Calculated properties

At the r2SCAN+rVV10 level, C$_5$H$_9$N$_3$O (P2$_1$/c) shows a mean atomic volume of 8 Å^3/atom. In experiments on it, the volume is 8.61 Å³/atom (294 K, diffraction).
At the r2SCAN level, Mg$_2$Fe$_3$P (R-3m) shows a mean atomic volume of 14 Å^3/atom.
At the r2SCAN level, Rh$_5$Ga$_6$ (Immm) shows a mean atomic volume of 14 Å^3/atom.
At the r2SCAN level, NbCoP (P2$_1$/m) shows a mean atomic volume of 13 Å^3/atom.
According to r2SCAN, Cu$_3$(PF$_6$)F$_6$ (Im-3m) has a mean atomic volume of 13 Å^3/atom.
At the r2SCAN level, Ag6ZnAl5 (C2/m) shows a mean atomic volume of 16 Å^3/atom.
According to r2SCAN+rVV10, Rb$_2$MgZnBi$_2$ (Ibam) has a mean atomic volume of 34 Å^3/atom.
At the r2SCAN+rVV10 level, Tl3Sc2CrSe6 (C2/m) shows a mean atomic volume of 25 Å^3/atom.
At the r2SCAN level, PtRh$_5$Te$_8$ (F-43m) shows a mean atomic volume of 24 Å^3/atom.
At the r2SCAN+rVV10 level, C10H14ClMnN5O5 (P-1) shows a mean atomic volume of 9 Å^3/atom.
According to r2SCAN+rVV10, CuAsBrCl6 (P1) has a mean atomic volume of 28 Å^3/atom.
At the r2SCAN+U level, BaSr$_2$CuF$_8$ (P-1) shows a mean atomic volume of 16 Å^3/atom.
At the r2SCAN level, Ba3Ge2 (P4/mbm) shows a mean atomic volume of 37 Å^3/atom.
According to r2SCAN+rVV10, Cs$_2$In$_3$Br$_8$ (C2/m) has a mean atomic volume of 35 Å^3/atom.
According to r2SCAN, LaMg$_2$Ag$_2$In$_2$ (R-3m) has a mean atomic volume of 24 Å^3/atom.
According to r2SCAN, CaSc$_2$ZrO$_6$ (R3) has a mean atomic volume of 13 Å^3/atom.
At the r2SCAN+rVV10 level, La2GaAs (Cmcm) shows a mean atomic volume of 29 Å^3/atom.
At the r2SCAN level, V$_5$Ga$_4$ (I4/mmm) shows a mean atomic volume of 14 Å^3/atom.
According to r2SCAN, Ca$_2$ScRh$_5$B$_2$ (P4/mbm) has a mean atomic volume of 15 Å^3/atom.
According to r2SCAN+rVV10, C$_6$H$_6$CuN$_5$ (Pmmn) has a mean atomic volume of 11 Å^3/atom. Measurements on it find a volume of 12.19 Å³/atom (100 K, diffraction).
According to r2SCAN, La$_3$Pd$_4$Ag$_2$ (C2/m) has a mean atomic volume of 23 Å^3/atom.
According to r2SCAN, Cu$_3$TiTe$_2$Se$_2$ (Cmm2) has a mean atomic volume of 24 Å^3/atom.
According to r2SCAN, Ba2Ni5Ga4 (Fmmm) has a mean atomic volume of 18 Å^3/atom.
At the r2SCAN level, Ti2TaMo2 (R-3m) shows a mean atomic volume of 16 Å^3/atom.